Compound, Symmetry, Case, Theory, Remark, Calculated min. direct gap [eV], experiment
SrTiO3, P4mm, at 20 GPa, r²SCANh, -, 3.574, "SrTiO3 (perovskite, Pm-3m) at ambient pressure: smallest direct gap 3.75 eV (ellipsometry)"
Hg3ZnCdSeTe4, Cm, -, HSE06, -, 0.369, -
cubic scandium nitride, -, -, r²SCANh, "doubtful: the step to a band edge, which was taken from another method's bands, may not hold here", 1.980, smallest direct gap 2.1 eV (rock-salt)
LiAg₃Cl₄, "C2/m, No. 12", -, r²SCAN+rVV10, -, 1.962, -
tetragonal silicon disulfide, "I4̄2d, No. 122", (001) plane strained biaxially by -1.5%, GW (G0W0@PBE), -, 4.043, -
SnSi3C4, P-43m, +0.5% uniaxial strain along [111], PBE0@PBE, -, 3.133, -
rutile titanium dioxide, -, uniaxial strain ∥ [100]: -1%, PBE, -, 1.900, "unstrained TiO2 (rutile, P42/mnm): smallest direct gap 3.2 eV"
NbVO₅, "Cm, No. 8", at a pressure of 12 GPa, PBEsol, -, 1.951, -
CaCd₂ZnO₄, "Pm, No. 6", "+3.6% shear, axes [010] and [001]", LDA, -, 0.708, -
ordered In₀.₅Ga₀.₂₅Sc₀.₂₅N, "Pm, No. 6", keeping the In₂GaAlN₄ lattice, rSCAN, -, 1.543, -
Al₄N₃F₃, "C2, No. 5", (001) plane strained biaxially by +2%, HSE06@PBE, -, 4.332, -
zinc-blende BP, F-43m, -, rSCAN, -, 3.622, "BP (F-43m): smallest direct gap 4.25 eV (film, photo- and electroreflectance)"
ordered Ge₀.₅Si₀.₅O₂, "C2, No. 5", -, HSE06@PBE, -, 6.315, -
ordered W₀.₅Mo₀.₅O₃, "P2₁/m, No. 11", (001) plane strained biaxially by +2%, HSE06@PBE, -, 1.747, -
buetschliite (K₂CaC₂O₆), -, (0001) plane strained biaxially by -0.5%, HSE06@PBE, -, 6.156, -
Ag2PdP2O7, C2/c, +2% biaxial strain in the (010) plane, HSE06@PBE, -, 3.129, -
ordered Ga₀.₅Al₀.₅As, "P3m1, No. 156", keeping the GaAlP₂ lattice, HSE06@PBE, -, 2.075, -
ordered In₀.₇₅Ga₀.₂₅Te₀.₅S₀.₅, "P3m1, No. 156", (0001) plane strained biaxially by +1.5%, PBE0@PBE, -, 1.280, -
CdZnS2, P-4m2, -, GW (G0W0@PBE), -, 2.260, -
SnO2, P21, -, HSE06@PBE, -, 3.727, "SnO2 (P42/mnm): band gap 3.6 eV (300 K, optical)"
GeSi2, C2/m, -1.5% uniaxial strain along [100], GFN1-xTB (tight binding), -, 0.146, -
AlB₂N₃, "Amm2, No. 38", at a pressure of 1 GPa, HSE06@PBE, -, 4.577, -
Al₂NP, "P3m1, No. 156", (0001) plane strained biaxially by +1%, B3LYP, -, 1.025, -
NaBiZr₂O₆, "P4mm, No. 99", -, HSE06, -, 4.145, -